DFT results

- NaInS2 (I41/amd): r²SCAN+rVV10 volume 20.6 Å³/atom; vs experiment: NaInS2 (R-3m): volume 20.76 Å³/atom (diffraction)